Computed values

cuprite-type silver oxide, [001]–[110] shear strain: +1.2% by r2SCAN -> lowest optical phonon at the zone centre (negative if imaginary) 44.72 cm⁻¹
AlB3N4 in Imm2, P = 4 GPa by PBE+D4 (remark: doubtful) -> hole mass (harmonic mean over directions) 1.108 m_e
Ba2SnTiO6 in P4/mmm by PBEsol (remark: doubtful) -> electron effective mass 0.65 m_e
ordered W0.5Mo0.5S2, isolated sheet, uniaxially strained in-plane by +1.5%, normal to a shortest lattice vector by PBE -> electron affinity 4.23 eV
cadmium tin phosphide (CdSnP2) in R3m, -0.8% [1-100] uniaxial strain by LDA -> volume 24.6 Å³/atom
Ba2TiPbO6 in P4/mmm, P = 5 GPa by PW91 (remark: doubtful: the gap is so narrow that the bands may be crossed or inverted) -> calculated smallest direct gap 0.294 eV
Mg4Cd4S5Se3 in R3m by PBE (remark: doubtful: it includes the strain energy of another functional's geometry) -> formation energy -0.96 eV/atom
WMoS2Se2 in P-6m2, +1% [1-100] uniaxial strain by LDA -> volume 18.4 Å³/atom
CaRhCrO4 in P2_12_12_1 by PBE+U -> volume 13.2 Å³/atom
V2GeSi3 in C2 by r2SCAN -> formation energy -0.32 eV/atom
CaB6 in Pm-3m by r2SCAN -> density 2.457 g/cm³, mean distance to the nearest neighbour 1.867 Å, lattice constant a 4.139 Å, mean distance from the Ca site to its 24 nearest neighbours 3.044 Å [measured: density 2.43 g/cm³ (theoretical density), a = 4.144 Å (CaB6 type)]
inverse Heusler Ti2CoSi, +2% (001) biaxial strain, out-of-plane dimension fixed by MACE-MPA-0 (machine-learned potential) -> energy relative to the unstrained cell 10.35 meV/atom, mean in-plane stress, positive in tension 5.853 GPa
BaCaTi2O6 in P4mm, +2% uniaxial strain along [110] by PBE+U -> calculated band gap 2.07 eV
In2AlGaAs3Sb in Amm2, Amm2-ordered, unlike-pair fraction 50% by AM05 (remark: doubtful: it includes the strain energy of another functional's geometry) -> formation energy -0.21 eV/atom
CaAl2HfO6 in Imm2, at 6 GPa by PBEsol -> volume 9.7 Å³/atom
AuSn2In2 in C222 by SevenNet-l3i5 (machine-learned potential) -> volume 26.0 Å³/atom
BaPb2Sn3O9 in P4/mmm by LDA -> calculated smallest direct gap 1.823 eV
TaNbTiN3 in P-62m by PBE -> density of states within about 0.4 eV of the Fermi level 0.259 states/eV per atom
NbWMo2S8 in P3m1, +1.5% [1-100] uniaxial strain by PBE+D3(BJ) -> lattice constant a 3.220 Å, lattice constant c 23.97 Å, density 5.649 g/cm³, mean distance to the nearest neighbour 2.417 Å, shortest distance from Nb to its first shell of neighbours 2.441 Å, longest distance from Nb to its first shell of neighbours 2.452 Å
HgZn4S3Se2 in Cm, +2% biaxial strain in the (0001) plane, other dimensions held by PBEsol -> mean distance to the nearest neighbour 2.399 Å, shortest distance from Zn to its first shell of neighbours 2.332 Å, longest distance from Zn to its first shell of neighbours 2.462 Å
Li8SiGeO8 in Amm2, +1% [010] uniaxial strain by PBE -> longest distance from Ge to its first shell of neighbours 1.792 Å, mean transverse strain -0.227 %
orthorhombic dicalcium germanide, ε_biax = -1.5% in the (001) plane by r2SCAN -> volume 27.3 Å³/atom [measured: unstrained Ca2Ge (P63mc): volume 31.39 Å³/atom (diffraction)]
ScYN2 in P4/mmm by PBEsol -> formation energy -1.90 eV/atom
Ge2SbBiTe5 in P3m1 by rev-vdW-DF2 -> density 6.707 g/cm³, mean distance to the nearest neighbour 3.018 Å, lattice constant a 4.303 Å, lattice constant c 17.20 Å, mean distance from the Bi site to its 6 nearest neighbours 3.166 Å